## InAl3Ga2Te3Se3 [Cm, #8]
M08-SO results
theoretical E_gap: 3.8 eV

## Ca2SnSe4 (010) [Pbam, #55], d_slab = 17.5 Å
TASK results
theoretical E_gap: 1.2 eV

## MgBe2P2 (10-11) [P-3m1, #164], d_slab = 14.0 Å
PBEsol results
theoretical E_gap: 0.8 eV

## CrPt5, slab cut parallel to the (010) plane, approximately 12 Å thick, with Au on the outermost Pt sites
mBEEF results
theoretical E_gap: 0.0 eV

## Y2CrMnO6 [P21/c, #14]
r2SCAN+rVV10 results
remark: not the ground state
theoretical E_gap: 0.6 eV

## Ag2AuGaF6 (010) [C2/m, #12], d_slab = 4.3 Å
r2SCAN results
theoretical E_gap: 2.2 eV

## NaLiZnO2 (100) [C2/m, #12], d_slab = 10.5 Å
SCAN+rVV10 results
theoretical E_gap: 2.3 eV

## Sr2As (100) [I4/mmm, #139], d_slab = 4.8 Å
HSE06 results
remark: doubtful: so small a gap may close between the k-points
theoretical E_gap: 0.1 eV

## Pb3Sn2SeTe4 [I4/mmm], (100) surface, 4.5 Å film
PBEsol results
theoretical E_gap: 0.9 eV

## MnSnSe4 [C2/m, #12], isolated sheet, 1-layer slab
HSE06 results
remark: doubtful
theoretical E_gap: 0.5 eV

## PdCu (11-20) [R-3m, #166], d_slab = 9.4 Å
HISS results
theoretical E_gap: 0.0 eV
expt.: bulk PdCu (Pm-3m): band gap = 0 eV (metallic, no gap)

## CaSc2In3 [P4/mmm], (101) surface, 13.6 Å film
HSE12s results
theoretical E_gap: 0.0 eV

## SrPtTe [Cmcm]
HSE06 results
theoretical E_gap: 0.0 eV

## SnPb2Si3C4Ge2 [P1, #1]
WC results
theoretical E_gap: 0.0 eV

## Zn2CuAg [Imma, #74]
PBEsol results
theoretical E_gap: 0.0 eV

## KTlCdSiS4 [I222, #23]
GW (G₀W₀@r2SCAN) results
theoretical E_gap: 4.3 eV

## La4GeP2 (110) [Cmcm, #63], d_slab = 8.1 Å
r2SCAN+SOC results
theoretical E_gap: 0.0 eV

## MoRu3Al2 [Cmmm, #65]
WC results
theoretical E_gap: 0.0 eV

## Zr2CoSi2 [C2/m], (010) surface, 3.8 Å film
HSE06 results
theoretical E_gap: 0.0 eV

## Ti5Te [Cmmm], (100) surface, 8.1 Å film
HSE03 results
theoretical E_gap: 0.0 eV

## Sc3Zn2Ga (110) [P4/mmm, #123], d_slab = 9.3 Å
r2SCAN+SOC results
theoretical E_gap: 0.0 eV

## Ti4RuAlN2 [P-6m2]
r2SCAN results
theoretical E_gap: 0.0 eV

## KAg2VO4 [I-42m, #121]
mBEEF results
theoretical E_gap: 1.9 eV

## Ta4W3 [Cm, #8]
r2SCAN+SOC results
theoretical E_gap: 0.0 eV